| Crystal | Space group | measured | Functional | Result |
|---|---|---|---|---|
| calcite (CaCO3) | - | refractive index 1.58 (chalk, powder, average index), electronic permittivity 2.63 (in the basal plane, infrared reflectance), size of the birefringence 0.172 (chalk pigment) | r2SCAN shifted to the HSE06 gap | long-wavelength refractive index 1.61; high-frequency dielectric constant 2.60; 589 nm refractive index 1.63; optical birefringence (λ → ∞) 0.158; birefringence (λ = 589 nm) 0.165; V-number 67 |
| KVNiAs2 | I-4m2, no. 119 | - | r2SCAN shifted to the HSE06 gap | long-wavelength refractive index 4.27; high-frequency dielectric constant 18.3; 589 nm refractive index 2.85; optical birefringence (λ → ∞) 1.405; birefringence (λ = 589 nm) 0.549; direct optical absorption onset E_onset at 1 μm⁻¹ 0.92 eV |
| Bi3SbTe6 | P21/m | - | r2SCAN shifted to the HSE06 gap with spin–orbit coupling | long-wavelength refractive index 5.14; high-frequency dielectric constant 26.4; 589 nm refractive index 4.56; optical birefringence (λ → ∞) 0.976; birefringence (λ = 589 nm) 0.422; direct optical absorption onset E_onset at 1 μm⁻¹ 0.60 eV |
| NaIO3 | P63, no. 173 | NaIO3 (orthorhombic, Pnma): refractive index 1.58 (at 589 nm, least principal value) | r2SCAN shifted to the HSE06 gap | long-wavelength refractive index 1.77; high-frequency dielectric constant 3.13; 589 nm refractive index 1.80; optical birefringence (λ → ∞) 0.193; birefringence (λ = 589 nm) 0.210; V-number 31 |
| NaTl2Rh3F12 | R-3m, no. 166 | - | r2SCAN shifted to the HSE06 gap | long-wavelength refractive index 1.79; high-frequency dielectric constant 3.20; 589 nm refractive index 1.84; optical birefringence (λ → ∞) 0.035; birefringence (λ = 589 nm) 0.060; V-number 19 |
| FeSn2(BO3)2 | C2/m, no. 12 | - | r2SCAN+U+rVV10 shifted to the HSE06 gap | long-wavelength refractive index 2.17; high-frequency dielectric constant 4.70; 589 nm refractive index 2.34; optical birefringence (λ → ∞) 0.232; birefringence (λ = 589 nm) 0.460; direct optical absorption onset E_onset at 1 μm⁻¹ 2.34 eV |
| YbReSi2O7 | C2, no. 5 | - | r2SCAN shifted to the HSE06 gap | long-wavelength refractive index 2.54; high-frequency dielectric constant 6.45; 589 nm refractive index 1.69; optical birefringence (λ → ∞) 1.425; birefringence (λ = 589 nm) 0.770; direct optical absorption onset E_onset at 1 μm⁻¹ 0.87 eV |
| SrBiCuSe3 | P21/m, no. 11 | - | r2SCAN shifted to the HSE06 gap with spin–orbit coupling | long-wavelength refractive index 3.10; high-frequency dielectric constant 9.59; 589 nm refractive index 3.66; optical birefringence (λ → ∞) 0.193; birefringence (λ = 589 nm) 0.264; direct optical absorption onset E_onset at 1 μm⁻¹ 1.32 eV |
| Rb4ScNp3S8 | R-3m, no. 166 | - | r2SCAN+rVV10 shifted to the HSE06 gap | long-wavelength refractive index 2.45; high-frequency dielectric constant 5.99; 589 nm refractive index 2.83; optical birefringence (λ → ∞) 0.452; birefringence (λ = 589 nm) 0.852; direct optical absorption onset E_onset at 1 μm⁻¹ 1.30 eV |
| Cs7NaSi8 | Pa-3 | - | r2SCAN shifted to the HSE06 gap | long-wavelength refractive index 2.53; high-frequency dielectric constant 6.39; 589 nm refractive index 3.07; direct optical absorption onset E_onset at 1 μm⁻¹ 2.24 eV; theoretical energy difference ΔE (absorption onset minus band gap) 0.09 eV; direct optical absorption onset E_onset at 10 μm⁻¹ 2.46 eV |
| Fe3Cr2Ti(PO4)6 | P1, no. 1 | - | r2SCAN+U shifted to the HSE06 gap | long-wavelength refractive index 1.85; high-frequency dielectric constant 3.42; 589 nm refractive index 1.86; optical birefringence (λ → ∞) 0.042; birefringence (λ = 589 nm) 0.210; direct optical absorption onset E_onset at 1 μm⁻¹ 1.61 eV |
| c-Si | - | refractive index 3.4 (rounded), electronic permittivity 11.9 (diamond, 298 K) | r2SCAN shifted to the HSE06 gap | long-wavelength refractive index 3.26; high-frequency dielectric constant 10.7; 589 nm refractive index 3.62; direct optical absorption onset E_onset at 1 μm⁻¹ 3.31 eV; theoretical energy difference ΔE (absorption onset minus band gap) 2.17 eV; direct optical absorption onset E_onset at 10 μm⁻¹ 3.41 eV |
| K2UTiS6 | Cm, no. 8 | - | r2SCAN shifted to the HSE06 gap | long-wavelength refractive index 3.44; high-frequency dielectric constant 11.8; 589 nm refractive index 2.46; optical birefringence (λ → ∞) 0.177; birefringence (λ = 589 nm) 0.686; direct optical absorption onset E_onset at 1 μm⁻¹ 1.06 eV |
| Ag2ZrTe3 | C2/m, no. 12 | - | r2SCAN+rVV10 shifted to the HSE06 gap | long-wavelength refractive index 3.50; high-frequency dielectric constant 12.3; 589 nm refractive index 3.93; optical birefringence (λ → ∞) 0.291; birefringence (λ = 589 nm) 0.639; direct optical absorption onset E_onset at 1 μm⁻¹ 1.11 eV |
| TlHF3 | C2/c, no. 15 | - | r2SCAN shifted to the HSE06 gap | long-wavelength refractive index 1.74; high-frequency dielectric constant 3.03; 589 nm refractive index 1.80; optical birefringence (λ → ∞) 0.093; birefringence (λ = 589 nm) 0.128; direct optical absorption onset E_onset at 1 μm⁻¹ 2.71 eV |
| Gd4N2S3 | C2/m, no. 12 | - | r2SCAN shifted to the HSE06 gap | long-wavelength refractive index 2.45; high-frequency dielectric constant 6.00; 589 nm refractive index 2.60; optical birefringence (λ → ∞) 0.036; birefringence (λ = 589 nm) 0.049; direct optical absorption onset E_onset at 1 μm⁻¹ 3.10 eV |
| ZrSe2Br2 | P-1 | - | r2SCAN+rVV10 shifted to the HSE06 gap | long-wavelength refractive index 2.44; high-frequency dielectric constant 5.96; 589 nm refractive index 2.71; optical birefringence (λ → ∞) 0.133; birefringence (λ = 589 nm) 0.102; direct optical absorption onset E_onset at 1 μm⁻¹ 2.12 eV |
| Ba6PN2F3 | C2/m, no. 12 | - | r2SCAN+rVV10 shifted to the HSE06 gap | long-wavelength refractive index 2.32; high-frequency dielectric constant 5.38; 589 nm refractive index 2.73; optical birefringence (λ → ∞) 0.039; birefringence (λ = 589 nm) 0.261; direct optical absorption onset E_onset at 1 μm⁻¹ 1.93 eV |
| Na2Mg3Cl8 | R-3m | - | r2SCAN shifted to the HSE06 gap | long-wavelength refractive index 1.64; high-frequency dielectric constant 2.68; 589 nm refractive index 1.66; optical birefringence (λ → ∞) 0.006; birefringence (λ = 589 nm) 0.006; V-number 51 |
| rock-salt SrTe | Fm-3m | refractive index 2.408 (at 589 nm) | r2SCAN+rVV10 shifted to the HSE06 gap | long-wavelength refractive index 2.32; high-frequency dielectric constant 5.38; 589 nm refractive index 2.48; direct optical absorption onset E_onset at 1 μm⁻¹ 3.26 eV; theoretical energy difference ΔE (absorption onset minus band gap) 0.82 eV; direct optical absorption onset E_onset at 10 μm⁻¹ 3.37 eV |
| Gd6MnSi2S14 | P3, no. 143 | - | r2SCAN shifted to the HSE06 gap | long-wavelength refractive index 2.53; high-frequency dielectric constant 6.39; 589 nm refractive index 2.68; optical birefringence (λ → ∞) 0.006; birefringence (λ = 589 nm) 0.013; direct optical absorption onset E_onset at 1 μm⁻¹ 2.59 eV |
| MnGa2Se3S | P1 | - | r2SCAN shifted to the HSE06 gap | long-wavelength refractive index 2.46; high-frequency dielectric constant 6.05; 589 nm refractive index 2.62; optical birefringence (λ → ∞) 0.027; birefringence (λ = 589 nm) 0.032; V-number 11 |
| PbAtF | P4/nmm, no. 129 | - | r2SCAN shifted to the HSE06 gap with spin–orbit coupling | long-wavelength refractive index 2.72; high-frequency dielectric constant 7.37; 589 nm refractive index 3.23; optical birefringence (λ → ∞) 0.459; birefringence (λ = 589 nm) 0.805; direct optical absorption onset E_onset at 1 μm⁻¹ 1.80 eV |
| MgMo3S4 | P-1, no. 2 | - | r2SCAN shifted to the HSE06 gap | long-wavelength refractive index 3.49; high-frequency dielectric constant 12.2; 589 nm refractive index 4.40; optical birefringence (λ → ∞) 0.181; birefringence (λ = 589 nm) 0.612; direct optical absorption onset E_onset at 1 μm⁻¹ 2.08 eV |
| YNb2O5N | P1, no. 1 | - | r2SCAN shifted to the HSE06 gap | long-wavelength refractive index 2.32; high-frequency dielectric constant 5.39; 589 nm refractive index 2.41; optical birefringence (λ → ∞) 0.140; birefringence (λ = 589 nm) 0.161; V-number 20 |
| BPSe4 | I222, no. 23 | - | r2SCAN+rVV10 shifted to the HSE06 gap | long-wavelength refractive index 2.45; high-frequency dielectric constant 5.98; 589 nm refractive index 2.63; optical birefringence (λ → ∞) 0.483; birefringence (λ = 589 nm) 0.569; direct optical absorption onset E_onset at 1 μm⁻¹ 2.58 eV |
| CsMoF4 | P21/c | - | r2SCAN+U shifted to the HSE06 gap | long-wavelength refractive index 1.60; high-frequency dielectric constant 2.56; 589 nm refractive index 1.62; optical birefringence (λ → ∞) 0.019; birefringence (λ = 589 nm) 0.018; V-number 51 |
| Na3GdBr3Cl3 | R3, no. 146 | - | r2SCAN+rVV10 shifted to the HSE06 gap | long-wavelength refractive index 1.65; high-frequency dielectric constant 2.72; 589 nm refractive index 1.67; optical birefringence (λ → ∞) 0.001; birefringence (λ = 589 nm) 0.001; V-number 49 |
| C16H13Cl | P-1, no. 2 | - | r2SCAN+rVV10 shifted to the HSE06 gap | long-wavelength refractive index 1.83; high-frequency dielectric constant 3.36; 589 nm refractive index 1.89; optical birefringence (λ → ∞) 0.250; birefringence (λ = 589 nm) 0.298; V-number 18 |
| CaBiO2(NO3) | Imm2, no. 44 | - | r2SCAN+rVV10 shifted to the HSE06 gap | long-wavelength refractive index 1.95; high-frequency dielectric constant 3.80; 589 nm refractive index 2.01; optical birefringence (λ → ∞) 0.202; birefringence (λ = 589 nm) 0.231; V-number 20 |
| CaB2S4 | Pbcn, no. 60 | - | r2SCAN shifted to the HSE06 gap | long-wavelength refractive index 2.21; high-frequency dielectric constant 4.91; 589 nm refractive index 2.33; optical birefringence (λ → ∞) 0.470; birefringence (λ = 589 nm) 0.572; V-number 13 |
| MgCdCr4O8 | F-43m, no. 216 | - | r2SCAN+U shifted to the HSE06 gap | long-wavelength refractive index 2.03; high-frequency dielectric constant 4.13; 589 nm refractive index 2.08; V-number 31; direct optical absorption onset E_onset at 1 μm⁻¹ 4.41 eV; theoretical energy difference ΔE (absorption onset minus band gap) 0.07 eV |